Computed values

CsSb₄O₆I (P6/mmm) by r2SCAN+rVV10 -> formation energy from the elements -1.5 eV/atom
Dy₆IrO₁₂ (R-3) by r2SCAN+rVV10 -> formation energy from the elements -3.3 eV/atom
Ga₂SeS₂ (I4₁md) by r2SCAN+rVV10 -> formation energy from the elements -0.8 eV/atom
Na6Sr18CdRu5O36 (P-3) by r²SCAN -> formation energy from the elements -2.4 eV/atom
ZnIn₂SeS₃ (P1) by r2SCAN+rVV10 -> formation energy from the elements -0.8 eV/atom
B2 PdCu by r²SCAN -> formation energy from the elements -0.1 eV/atom [measured: formation enthalpy -25.3 kJ/mol]
scheelite-type KTcO4 (I41/a) by r²SCAN -> formation energy from the elements -1.9 eV/atom [measured: formation enthalpy -1035.1 kJ/mol (298 K)]
Sc₃Zr₂N₄ (R-3m) by r²SCAN -> formation energy from the elements -1.9 eV/atom